Formula & Symmetry & Case & Method & Remark & Result & measured \\
\hline
MnCu$_{4}$Hg$_{5}$ & No. 123 & -2.4% (001) biaxial strain & DFT (PBEsol) & - & density of states within about 0.2 eV of the Fermi level 0.399 states/eV per atom; spin polarisation near the Fermi level -24.30 %; largest spin moment on one atom 3.598 μB; mean in-plane stress, positive in tension -1.509 GPa & - \\
ordered Mg$_{0.75}$Cd$_{0.25}$S & No. 215 & - & evGW0@PBEsol & - & theoretical band gap 4.27 eV & - \\
Zr$_{4}$CrCN$_{4}$ & No. 44 & - & DFT (PBEsol) & - & density of states within about 0.2 eV of the Fermi level 0.321 states/eV per atom; spin polarisation near the Fermi level -4.55 %; largest spin moment on one atom 2.288 μB & - \\
Ba$_{3}$Nb$_{2}$TiO$_{9}$ & No. 164 & under 5 GPa pressure & HSE06 hybrid DFT & - & density of states within about 0.4 eV of the Fermi level 0.199 states/eV per atom & - \\
C$_{4}$H$_{8}$N$_{10}$O$_{8}$ & No. 2 & - & HSE06+D3(BJ) & doubtful: the cell isn't fully relaxed & theoretical smallest direct gap 3.927 eV & - \\
RbKCl$_{2}$F$_{12}$ & No. 148 & +2% (11$\bar{2}$0) biaxial strain & HSE06 hybrid DFT & - & theoretical smallest direct gap 4.659 eV & - \\
C$_{7}$BrF$_{4}$N & No. 33 & under 2 GPa pressure & HSE06+D3 & - & lattice constant a 13.78 Å; lattice constant b 8.065 Å; lattice constant c 5.985 Å; density 2.536 g/cm³; mean distance to the nearest neighbour 1.350 Å; shortest distance from Br to its first shell of neighbours 1.849 Å & C7BrF4N (Pna21): a = 14.674, b = 8.28, c = 6.137 Å (180 K, diffraction, on the paper's own axes) \\
Ba$_{2}$SiS$_{4}$ & No. 40 & - & DFT-LDA & - & hole mass (harmonic mean over directions) 1.173 m_e & - \\
Ce2ZnNiN & P4/mmm & - & rMS-RPBEl & - & volume 18.3 Å³/atom & - \\
Pt2Te3 & R-3m & - & HSE12s & - & theoretical band gap 0.00 eV & - \\
Sr$_{2}$BiSbO$_{6}$ & No. 148 & - & HSE06 hybrid DFT & - & density 6.760 g/cm³; mean distance to the nearest neighbour 2.130 Å; lattice constant a 5.995 Å; lattice constant c 14.25 Å; mean distance from the Sr site to its 6 nearest neighbours 2.649 Å & - \\
Sc$_{2}$MnCuC & No. 123 & - & PET-OMat-S (machine-learned potential) & not the ground state & bulk modulus 108 GPa & - \\